Computed values

formula	symmetry	case	theory	result	measured
In$_{8}$Ga$_{16}$Al$_{6}$SnSiO$_{48}$	C2, no. 5	no spin	r2SCANh	formation energy -2.21 eV/atom	-
(100)-oriented Pd$_{7}$Se$_{4}$ surface	P2$_{1}$2$_{1}$2, no. 18	-	r²SCAN	surface energy 0.92 J/m2	-
CdZn$_{4}$Se$_{4}$S	Imm2, no. 44	-	G₀W₀@r2SCAN	calculated band gap by G0W0 2.61 eV	-
Y$_{3}$InO$_{6}$	P1, no. 1	-	r²SCAN	electronic permittivity by r2SCAN 3.84	-
TeO$_{3}$ (tellurium(VI) oxide)	R-3c, no. 167	-	HSE06	volume 11.5 Å³/atom	volume 11.35 Å³/atom (diffraction)
(10-1)-oriented BaMg$_{2}$Ga$_{2}$N$_{4}$ surface	Cm, no. 8	-	r²SCAN	surface energy 1.30 J/m2	-
(010)-oriented Ba$_{2}$Ag$_{5}$Sn$_{3}$ surface	Ibam, no. 72	-	r2SCAN+rVV10	work function 3.77 eV	-
(10-10)-oriented Zr$_{10}$Ga$_{3}$Sb$_{3}$ surface	P-62m, no. 189	-	r²SCAN	work function 4.21 eV	-
HfZr2N4	I-42d	-	r²SCAN	calculated band gap 1.08 eV	-
HoPd2Si	Pnma	(101) surface	BEEF-vdW, on RPBE's structures	adsorption energy of H by BEEF-vdW -0.47 eV; adsorption energy of O by BEEF-vdW -1.71 eV; adsorption energy of H less that of O by BEEF-vdW 1.24 eV	-
Gd$_{5}$Ni$_{2}$Bi	I4/mcm, no. 140	-	r²SCAN	density 8.89 g/cm³; energy above competing phases 29 meV/atom; cohesive energy 4.41 eV/atom; states at Fermi level 0.93 per eV per atom	-
K2MgZnF6	Fm-3m	-	r²SCAN	density 3.62 g/cm³; energy above competing phases 1 meV/atom; cohesive energy 4.22 eV/atom	-
Hf$_{2}$N (dihafnium nitride)	P4$_{2}$/mnm, no. 136	single lutetium impurity atom	r²SCAN	heat of solution of Lu on Hf's site 0.32 eV; heat of solution of Lu on Hf's site at saturation 0.68 eV; change of volume by one atom of Lu on Hf's site 3.3 Å³; binding energy of Lu on Hf's site with a vacancy -0.06 eV	-
alpha-quartz silicon(IV) oxide	-	-	r²SCAN	bulk modulus 38 GPa	bulk modulus 37 GPa (quartz, 298 K)
ZrTa$_{2}$C$_{3}$	Immm, no. 71	neutral C vacancy (VC)	r²SCAN	change of the net moment by a vacancy 0.00 μB	-
BaBi$_{2}$O$_{4}$	C2/m, no. 12	-	r²SCAN	electronic permittivity by r2SCAN 3.71	-
Sc2CoSi2	C2/m	(20-1) surface, no spin	PBEsol	work function 3.33 eV	-
SbAs$_{3}$Te$_{6}$	Cm, no. 8	-	HSE06	calculated band gap 0.70 eV	-
Ag8Zn4In	P-43m	-	r²SCAN	density 9.38 g/cm³; energy above competing phases 43 meV/atom; cohesive energy 2.41 eV/atom; states at Fermi level 0.30 per eV per atom	-
ilmenite-type zinc tin trioxide	R-3, no. 148	-	r2SCAN, under hydrostatic pressure	bulk modulus under hydrostatic pressure 166 GPa	-
Dy4Cu3Ga	Im-3m	-	r²SCAN	shear modulus 42 GPa; Young's modulus 107 GPa	-
(20-1)-oriented Dy$_{3}$U$_{2}$Ru$_{4}$ surface	C2/m, no. 12	-	r²SCAN	surface energy 1.33 J/m2	-
(111)-oriented L12 TaRh$_{3}$ surface	Pm-3m, no. 221	-	PBEsol	work function 5.04 eV	-
NbAuAl$_{2}$	P4/mmm, no. 123	-	r²SCAN	volume 16.1 Å³/atom	-